DFT results

| compound | symmetry | experiment | theory | calculated band-gap energy [eV] |
|---|---|---|---|---|
| trigonal CdNa2Se2 | P3m1 | - | DFT-HSE06 | 1.47 |
| BiCl3 | R32 | - | DFT-HSE06 | 3.06 |
| monoclinic TaSbO4 | C2/c | TaSbO4 (Pna21): band gap 3.7 eV (powder, diffuse reflectance) | r2SCAN+rVV10 | 2.79 |
| cubic CoSr2LiH6 | Fm-3m | - | DFT-HSE06 | 2.17 |
| triclinic Al2Hg3S2Br4 | P-1 | - | DFT-HSE06 | 2.99 |
| rhombohedral CrScS3 | R3c | - | r2SCAN+rVV10 | 0.98 |
| tetragonal ordered CsCl0.5Br0.5O2 | I-42m | - | DFT-HSE06 | 5.26 |
| beta-InCl | - | - | r2SCAN+rVV10 | 1.89 |
| tetragonal AlLiF4 | I-4 | - | DFT-HSE06 | 9.35 |
| hexagonal MoSe | P6_3/m | - | DFT-HSE06 | 0.00 |
| K2BaGe2Te2O12 | P-3 | - | HSE06+D3 | 5.16 |
| RbNa2CuO2 | Pnnm | - | DFT-r2SCAN | 2.05 |